Computed values

DFT-LDA run on Al4N2PSb in Pm, +1% uniaxial strain along [001] finished: volume per atom = 16 Å^3/atom
PET-MAD-S 1.6 (machine-learned potential) run on monoclinic Hf₂TaV₃C₄ in C2 finished: volume per atom = 12 Å^3/atom
HSE12s run on tetragonal dinickel boride in I4/mcm, 8 GPa finished: N(E) within ~0.2 eV of EF = 0.355 states/eV per atom
HSE run on rhombohedral CuGeAsTe in R3m (remark: without LO-TO splitting) finished: ω_max(Γ) = 253 cm⁻¹
r²SCAN run on rhombohedral Mo₂GaC in R3m finished: basal-plane ρλ = 9.012 10⁻¹⁶ Ω m²
vdW-DF-cx run on K3H2F in P-3m1 finished: E_form = -1.2 eV atom⁻¹
DFT-LDA run on CdZn2HgSe3Te in Cm (remark: doubtful: it includes the strain energy of another functional's geometry) finished: E_form = -0.4 eV atom⁻¹
PET-OMAD-S+D3(BJ) (machine-learned potential) run on ZnCl2 in P42/nmc finished: volume per atom = 23 Å^3/atom [measured: ZnCl2 (P21/c): volume = 25.10 Å³/atom (diffraction)]
vdW-DF-cx run on SrHfPtAs2 in I-4m2 (remark: without LO-TO splitting) finished: ω_max(Γ) = 214 cm⁻¹
MS-B86bl run on cubic AgSn₂ in Fm3̄m, (111) biaxial strain, ε = -1.6% finished: volume per atom = 25 Å^3/atom
r²SCAN run on trigonal InAl₂BP₄ in P3m1 finished: calculated Eg (direct) = 0.435 eV
r²SCAN run on triclinic RbTlSiSe₃ in P1 finished: electron band mass = 0.68 mₑ
MACE-MPA-0 (machine-learned potential) run on tetragonal NaLaSnO₄ in P4/nmm (remark: without LO-TO splitting) finished: ω_max(Γ) = 691 cm⁻¹
rVV10 run on monoclinic NbOCl₂Br in C2/m finished: calculated Eg (direct) = 2.108 eV
DFT-LDA run on tetragonal Cd₂SeTe in P4̄m2 finished: calculated E_gap = 0.4 eV
rSCAN run on hexagonal NaBeSb in P6̄m2 finished: calculated Eg (direct) = 1.733 eV